DFT results

r²SCAN+rVV10 run on SbAsTe3 (C2/m) finished: rigidity modulus = 19 GPa, modulus of elasticity in tension = 46 GPa
r²SCAN+U run on hafnium vanadium oxide (HfV2O7) (Pmmn) finished: rigidity modulus = 20 GPa, modulus of elasticity in tension = 55 GPa; vs experiment: HfV2O7 (Pa-3): Young's modulus 73 GPa (film, nanoindentation)